Gd2 Os1 Ru3 (P6$_3$/mmc) / r2SCAN / shear modulus: 30.7 GPa / Young's modulus: 87 GPa
Br1 Cr1 S1 (P4$_2$/mmc) / PBE / net moment: 0.00 μB per atom [observed: Br1 Cr1 S1 (orthorhombic layered van der Waals, Pmmn): saturation moment per atom 0.9167 μB (single crystal, in a saturating field, magnetization)]